MACE-MPA-0 (machine-learned potential) run on Sr2HfSnO6 (I4/m), -3% biaxial strain in the (001) plane finished: average volume per atom = 13.2 Å³ per atom
MACE-MPA-0 (machine-learned potential) run on tetragonal AsIn2N (No. 115) finished: average volume per atom = 21.8 Å³ per atom
DFT-PBEsol run on monoclinic IrNi5Pt2Si8 (No. 6), -2.4% (001) biaxial strain finished: average volume per atom = 12.5 Å³ per atom
DFT-PBEsol run on o-O5P2 finished: average volume per atom = 13.0 Å³ per atom; vs measured: volume = 12.45 Å³/atom (diffraction)
PET-OMat-S (machine-learned potential) run on tetragonal ordered Mg0.5Cd0.5SnP2 (No. 82), +2% (001) biaxial strain finished: average volume per atom = 26.3 Å³ per atom
DFT-r2SCAN run on monoclinic Al2TaTi (No. 12), -0.75% [010] uniaxial strain finished: average volume per atom = 16.2 Å³ per atom
DFT-PBEsol run on trigonal CoCuSn2 (No. 164), -1.6% (11-20) biaxial strain finished: average volume per atom = 17.0 Å³ per atom
DFT-PBE run on orthorhombic NbO8Ti2V (No. 35), +3.6% [010] uniaxial strain finished: average volume per atom = 11.2 Å³ per atom
SevenNet-l3i5+D3(BJ) (machine-learned potential) run on tetragonal BiLaOS2 finished: average volume per atom = 22.4 Å³ per atom
rigid-ion Morse (force field) run on tetragonal Ba2CaO9Ti3 (No. 123), +1% (001) biaxial strain finished: average volume per atom = 12.5 Å³ per atom
rigid-ion Morse (force field) run on cubic BaO3Ti (No. 221), at 1.5 GPa finished: average volume per atom = 12.7 Å³ per atom; vs measured: BaO3Ti (Pm-3m) at ambient pressure: volume = 13.61 Å³/atom (diffraction)
DFT (LDA) run on tetragonal AgIn (No. 123) finished: average volume per atom = 19.2 Å³ per atom